Ca7Pb2Ge7F48 [P1]; r2SCAN; ρ 3.76 g/cc; energy above the convex hull of competing phases 8 meV per atom; cohesive energy of the solid 4.57 eV/atom
Ba2ZnN2 [I4/mmm]; r2SCAN; cell volume per atom 22.5 Å^3/atom; vs lab value: volume 22.51 Å³/atom (diffraction)